Within PBE, Al1 As1 Ga1 Sb1 in R3m, no. 160 (under 3 GPa) is found to have a relative volume change of -4.730 %. C5 Ge2 Sn5 in P3m1, no. 156 (under 1 GPa) was studied in r²SCAN, where its volume equals 17.5 A^3/atom. CuAu-ordered InGaP2 in P-4m2 was studied in GFN1-xTB (tight binding), where its stiffness matrix element C44 equals 42.25 GPa, its Poisson's ratio from the Hill-averaged bulk and shear moduli equals 0.305, its empirically estimated Vickers hardness equals 4.873 GPa, its longitudinal wave velocity of the polycrystalline aggregate equals 5.206 km s⁻¹, its shear sound speed (polycrystalline) equals 2.755 km s⁻¹ and its Debye characteristic temperature from elastic data equals 317.6 K. Within SevenNet-0+D3(BJ) (machine-learned potential), TiNiGe in F-43m (on the lattice of TiNiSn) is found to have a bulk modulus of 77 GPa. Within PBE, SiSn in Pmma (remark: doubtful: it includes the strain energy of another functional's geometry) is found to have a formation energy from the elements of 0.18 eV atom⁻¹. BaC2 in P6/mmm was studied in LDA, where its volume equals 12.2 A^3/atom. Ge6 Se7 Sn2 Te1 in Pm, no. 6 was studied in r²SCAN, where its a equals 9.954 Å, its b-axis length equals 4.029 Å, its c-axis length equals 10.86 Å, its density equals 5.531 g cm⁻³, its mean nearest-neighbor separation equals 2.656 Å and its ∠(a, c) of the conventional cell equals 111.1 deg. Within PBEsol, Hf1 O6 Si2 in C222, no. 21 (strained +1.2% in shear between [100] and [001]) (remark: doubtful) is found to have a directionally averaged hole effective mass (harmonic mean) of 1.957 m₀. Fe5 In1 Y5 in Cmcm, no. 63 was studied in PBE, where its formation energy from the elements equals -0.06 eV atom⁻¹. Within PBE, FeCoGeSi in P21 (+0.5% biaxial strain in the (001) plane) is found to have a volume of 11.9 A^3/atom. Within SCAN, a 2D sheet of Ga1 In1 S1 Se1 (remark: doubtful) is found to have an ionization potential (IP) of 6.08 eV. Within PBEsol, MnFeCoNi in Amm2 is found to have a N(E) within ~0.2 eV of E_F of 0.954 states/eV per atom, a spin polarization near E_F of -60.75 % and a highest spin moment of any atom of 3.217 μ_B. N8 Si3 Zr3 in R-3m, no. 166 was studied in PBE, where its density equals 4.967 g cm⁻³, its mean nearest-neighbor separation equals 1.908 Å, its a equals 6.061 Å, its c-axis length equals 14.81 Å and its average nearest-neighbor distance at the 6-coordinate Zr site equals 2.185 Å. β-copper(I) chloride was studied in HSEsol, where its theoretical E_g^dir equals 2.261 eV. In the lab, CuCl (F-43m) shows a band gap of 3.4 eV (4 K). Within r²SCAN, Nb1 O8 V3 in Cm, no. 8 is found to have a N(E) within ~0.4 eV of E_F of 0.243 states/eV per atom, a spin polarization near E_F of 99.92 % and a highest spin moment of any atom of 1.230 μ_B. Within PBE+D3(BJ), B4 zinc oxide (+1.5% (11-20) biaxial strain) is found to have a theoretical band-gap energy of 0.64 eV. In experiments on unstrained ZnO (P63mc), the band gap is 3.44 eV (0 K, direct). Within PBE+D3(BJ), Bi1 Sb1 Te2 in P3m1, no. 156 is found to have a volume of 32.5 A^3/atom. Co1 Cu1 Si2 in Pmc21, no. 26 (+2% (001) biaxial strain) was studied in PBEsol (remark: doubtful), where its energy relative to the unstrained structure equals 6.996 meV per atom. Within PBE, Hf1 O6 Pb1 Sr2 in Fm-3m, no. 225 is found to have a lowest zone-centre optic mode frequency (negative when imaginary) of -177.8 cm^-1. Hf1 S1 Se1 in P3m1, no. 156 was studied in MACE-MPA-0+D3(BJ) (machine-learned potential) (remark: without LO-TO splitting), where its highest-frequency Γ mode without LO–TO splitting equals 308 cm^-1. A 2D sheet of Hf2 S2 Se4 Zr1 (-2% equibiaxial in-plane strain) was studied in PBEsol, where its ionization potential (IP) equals 5.51 eV. Within PBE, CdMg4S4Te in R3m (-2% biaxial strain in the (0001) plane) is found to have a strain component in the direction normal to (0001) of 1.587 %. ordered HgS0.5Te0.5 in P3m1, no. 156 (+2% (0001) biaxial strain) was studied in r²SCAN, where its volume equals 31.4 A^3/atom. Mo1 S1 Se1 in P-6m2, no. 187 ([1-100] axis strained uniaxially by -2.4%) was studied in HSE06@PBE, where its theoretical E_g^dir equals 1.483 eV.